Within SevenNet-0+D3(BJ) (machine-learned potential), CaCrF5 (space group C2/c) is found to have a mean atomic volume of 15 A^3/atom. As measured, CaCrF5 (C2/c) has a volume of 14.11 Å³/atom (diffraction).
A neutral As vacancy defect (Vac_As) (site 1 of 2) in Ga₅NAs₄ (space group Imm2, No. 44) (calculated in a cell of 30 atoms) was studied in SG4, where its electronic density of states near the Fermi level (within about 0.4 eV) equals 0.174 states/eV per atom.
Within HSE06, the (101) surface of Ti2Co (space group I4/mmm) (11.3 Å film) (remark: doubtful) is found to have a work function Φ of 3.0 eV.
Within SevenNet-l3i5 (machine-learned potential), RuPt₅Ag₄Cu₄ (space group P1, No. 1) is found to have a mean atomic volume of 15 A^3/atom.
Within PBEsol, Au substituting for Nb in NbS (space group P-3m1) (1 in 18) is found to have an electronic density of states near the Fermi level (within about 0.4 eV) of 0.564 states/eV per atom.
Within TPSS, a neutral Ta vacancy (site 2 of 4) in Ta4NbCN4 (space group P3m1) (40-atom cell, from the pure elements) (remark: doubtful: it includes the strain energy of another functional's geometry) is found to have a formation energy of 3.8 eV.
Pt substituting for V in VTe2 (space group P-3m1) (1 in 9) was studied in r2SCAN+rVV10, where its substitution energy E_sub equals -0.2 eV.
Within LDA, Sc₅Si₃ (space group P6₃/mcm, No. 193) is found to have an electronic density of states near the Fermi level (within about 0.4 eV) of 0.728 states/eV per atom.